Calculations on Ta2S5 (space group C2/m, monoclinic) with r2SCAN+rVV10 yield an average volume per atom of 21.5 Å³ per atom.

Calculations on Be4As2S (space group P42/nmc, tetragonal) with diffusion Monte Carlo on cohesion (with LDA's fixed nodes, against r2SCAN+rVV10) yield a DMC correction to the cohesive energy of -0.38 eV atom⁻¹.

Calculations on TmFe2Te4 (space group P-3m1, trigonal) (double counting: fixed, bands: pbesol, kelvin: 600) with PBEsol+DMFT at 600 K with a fixed double counting, paramagnetic (remark: 4f levels left out; 4f moments left out) yield a DMFT spectral gap in the paramagnetic state of 0.0 eV, a max. long-lived local moment mz (DMFT, PM phase) of 2.93 μ_B and a largest equal-time local moment along one axis in DMFT of 3.06 μ_B.

With r²SCAN, we obtain for CaMn2N2 (space group P-3m1, trigonal) a shear elastic modulus of 73 GPa and an E of 182 GPa.

With r2SCAN+rVV10, we obtain for Cs2Cd3Te4 (space group Ibam, orthorhombic) an average volume per atom of 37.9 Å³ per atom. Measurements on it find a volume of 37.08 Å³/atom (diffraction).

Calculations on Ti4Fe3Zn5 (space group P-6m2, hexagonal) with PBEsol yield a shear elastic modulus of 65 GPa and an E of 168 GPa.

Calculations on Fe5Be5GaSi4 (space group I4) with r²SCAN yield an E_f of -0.15 eV atom⁻¹.

With PBEsol+DMFT at 600 K with a fixed double counting, we obtain for Tm2FeC4 (space group Ibam, orthorhombic) (remark: 4f levels left out; 4f moments left out) a smaller of the magnetic-ion shares of the valence and conduction band edge states in DMFT, taken as 0 when no gap exists or a wide band sets it of 0.00 % and a mean long-time local moment on iron in dynamical mean-field theory of 0.10 μ_B.

Calculations on the (110) surface of Sc2RhIr11Sn2B2 (space group Cm) with r²SCAN yield a surface formation energy of 2.39 J m⁻².

Calculations on Zn7Be7Se10S4 (space group P3, trigonal) with HSE06 yield a calculated lowest direct bandgap of 3.81 eV.

With r2SCAN+U, we obtain for Th2W2O7 (space group Fd-3m, cubic) a calculated lowest direct bandgap of 2.51 eV.

With r²SCAN, we obtain for CaBi2TeSe3 (space group P3m1, trigonal) an average volume per atom of 30.5 Å³ per atom.

With r2SCAN+rVV10, we obtain for Cu2MgSiTe4 (space group C2, monoclinic) an average volume per atom of 27.4 Å³ per atom.

With r²SCAN, we obtain for Zn2WO5 (space group P-1) an E_f of -1.99 eV atom⁻¹.

Calculations on ordered Na0.5Li1.5S (space group P-3m1, trigonal) with r²SCAN yield a crystallographic density Dx of 1.89 g/cm³, an E_compound − E_competing phases of 68 meV/atom and an E_coh of 3.34 eV atom⁻¹.

Calculations on MgPtSn2 (space group P3m1, trigonal) with r²SCAN yield a crystallographic density Dx of 7.81 g/cm³, an E_compound − E_competing phases of 13 meV/atom, an E_coh of 4.01 eV atom⁻¹ and a DOS at the Fermi level of 0.33 per eV per atom.

Calculations on Hf2TiC3 (space group P-3m1, trigonal) with r²SCAN yield a bulk modulus K of 247 GPa.

Calculations on BaSi(PO4)2 (space group C2/m, monoclinic) with r2SCAN+rVV10 yield an average volume per atom of 12.3 Å³ per atom.

With r2SCAN+rVV10, we obtain for Ta2CO7 (space group P-1, triclinic) an average volume per atom of 12.2 Å³ per atom.

Calculations on a (110)-oriented surface of Rh2FeIn (space group Fm-3m, cubic) with r²SCAN yield a surface formation energy of 1.61 J m⁻².

Calculations on RhZrSbSe5 (space group Pm) with r2SCAN+rVV10 yield a crystallographic density Dx of 6.41 g/cm³, an E_compound − E_competing phases of 42 meV/atom, an E_coh of 4.36 eV atom⁻¹ and a DOS at the Fermi level of 0.13 per eV per atom.

With r2SCAN with spin-orbit coupling in second variation, we obtain for Ta4Mn5CoAl2 (space group C2/m) an orbital magnetic moment of the most magnetic atom (r2SCAN) of -0.011 μ_B.

With r2SCAN+U, we obtain for Fe2O(O2)2 (space group Imm2, orthorhombic) an E_f of -0.73 eV atom⁻¹.

With r²SCAN, we obtain for KMnAs (space group P4/nmm, tetragonal) a maximum on-site magnetic moment of 4.09 μ_B, a Js of 0.00 T and an energetic preference for ferromagnetism over the lowest-lying alternative ordering of -369.6 meV per magnetic atom. In the lab, it shows an ordered moment of 4.03 μB (for Mn, at 14 K, by neutron diffraction).

With PBEsol, we obtain for a (010)-oriented surface of TiFeAl (space group Cmcm, orthorhombic) a surface formation energy of 2.19 J m⁻².

Calculations on zinc-blende LiF (space group F-43m) with r2SCAN+rVV10 yield an E_f of -3.15 eV atom⁻¹. In the lab, LiF (Fm-3m) shows a formation enthalpy of -616 kJ/mol (298 K).

With r²SCAN, we obtain for Be13C5N2 (space group R3m, rhombohedral) an E_f of -0.47 eV atom⁻¹.

Calculations on GaVO3 (space group R-3, rhombohedral) with r2SCAN+U yield a shear elastic modulus of 89.5 GPa and an E of 237 GPa.

With r²SCAN, we obtain for Ba2Sr3(BO3)3Cl (space group C2221, orthorhombic) an average volume per atom of 15.6 Å³ per atom.

Calculations on CsCuTe3 (space group C2/c, monoclinic) with r2SCAN+rVV10 yield an average volume per atom of 35.2 Å³ per atom.

With r2SCAN+U, we obtain for HfTi3O5 (space group P-1, triclinic) a total magnetic moment per atom of 0.00 Bohr magnetons per atom.

Calculations on Al2BiP (space group I-42d, tetragonal) with r2SCAN+rVV10 yield a shear elastic modulus of 37 GPa and an E of 94 GPa.